Computed values

Compound; Symmetry; System; Functional; Remark; Result; measured
LiZnF3; Pnma; -; PBE0@PBE; -; calculated smallest direct gap 7.512 eV; -
L21 Ni2MnSn; -; -; rSCAN; -; "electronic density of states near the Fermi level (within about 0.2 eV) 0.503 states/eV per atom; mean Fermi speed 5.692 10⁵ m/s; spin polarization around the Fermi energy -22.99 %; maximum local spin moment 3.831 μB"; -
C14 HfCr2; -; -; SCAN; -; electronic density of states near the Fermi level (within about 0.4 eV) 0.822 states/eV per atom; -
RuN; F-43m; -; DFT-PBEsol; -; "electronic density of states near the Fermi level (within about 0.2 eV) 0.618 states/eV per atom; mean Fermi speed 4.512 10⁵ m/s"; -
tetragonal ordered Ge0.75Si0.25; P-4m2; -; HSE06@PBE; -; calculated electronic band gap 0.86 eV; -
MoSeTe; -; two-dimensional crystal, in-plane uniaxial ε = +2.4%, ⊥ shortest lattice translation; DFT (LDA); -; valence band maximum below the vacuum level 5.34 eV; -
ZnCl2; R-3m; -; rev-vdW-DF2; without LO-TO splitting; top zone-centre optical mode 251 cm⁻¹; -
Ti4PdPt3Sn4; P-43m; +4.5% shear strain between [110] and [001]; DFT-PBEsol; -; conduction-band effective mass 1.44 m_0; -
rutile hafnium oxide; -; -; DFT-PBEsol; -; formation energy per atom -3.59 eV/atom; HfO2 (phase not stated): formation enthalpy -1113.7 kJ/mol
rhombohedral B2NP; R3m; +2% (0001) biaxial strain; SevenNet-0 (machine-learned potential); -; cell volume per atom 9.0 Å^3/atom; -
tetragonal lead zirconium tin oxide (Pb2ZrSnO6); P4/mmm; -; DFT (LDA); -; cell volume per atom 13.6 Å^3/atom; -
cubic SrMg intermetallic; Pm-3m; -; DFT-PBEsol; without LO-TO splitting; top zone-centre optical mode 171 cm⁻¹; -
CoNiGeSi; Pm; -1% uniaxial strain along [001]; DFT-PBEsol; -; "electronic density of states near the Fermi level (within about 0.2 eV) 0.369 states/eV per atom; strain-induced change in total energy 0.596 meV atom⁻¹; tension-positive uniaxial stress -1.442 GPa"; -
tetragonal vanadium manganese gallium nitride (V3Mn3Ga2N2); P-4m2; -1.5% (110) biaxial strain; vdW-DF-cx; -; net magnetization 0.37 μB per atom; -
orthorhombic PbMoO3Se; Amm2; -; DFT-PBEsol; -; net magnetization 0.03 μB per atom; -
rhombohedral RuMo intermetallic; R-3m; -; DFT-PBE; -; "D_calc 11.03 g/cm³; avg. NN distance r_NN 2.755 Å; lattice constant a 2.761 Å; lattice constant c 13.48 Å; average Ru-site bond length (12 nearest neighbors) 2.758 Å"; -
rhombohedral magnesium germanium nitride; R3m; -; DFT-PBE; -; "lattice constant a 3.234 Å; lattice constant c 16.33 Å; D_calc 4.208 g/cm³; avg. NN distance r_NN 1.893 Å; shortest bond length from Mg to its first coordination sphere 2.008 Å; longest Mg bond length in the first coordination shell 2.164 Å"; MgGeN2 (Pna21): density 4.41 g/cm³ (X-ray density, X-ray powder diffraction)
CaCl2-type platinum dioxide; -; -2.4% (001) biaxial strain; DFT-PBE; -; calculated smallest direct gap 0.922 eV; -
monoclinic lead mercury telluride (Pb3Hg2Te5); C2/m; -; MACE-MPA-0 (machine-learned potential); -; cell volume per atom 33.2 Å^3/atom; -
body-centered cubic vanadium; -; -; MACE-MPA-0 (machine-learned potential); -; cell volume per atom 13.2 Å^3/atom; volume 13.85 Å³/atom (300 K, diffraction)
CrBi2S2Te2; -; two-dimensional crystal; DFT-HSE06; -; calculated electronic band gap 0.00 eV; -
monoclinic manganese chromium oxide (Mn4CrO8); C2/m; -; PBE+U; -; maximum local spin moment 4.600 μB; -
rhombohedral ordered In0.8Al0.2P; R3m; -; DFT-r2SCAN; -; "D_calc 4.324 g/cm³; avg. NN distance r_NN 2.493 Å; lattice constant a 4.113 Å; lattice constant c 50.42 Å; average P-site bond length (4 nearest neighbors) 2.520 Å"; -
trigonal TiReS3Se; P3m1; -3% (0001) biaxial strain; PBE+D3(BJ); doubtful; "electronic density of states near the Fermi level (within about 0.4 eV) 0.622 states/eV per atom; spin polarization around the Fermi energy 4.72 %"; -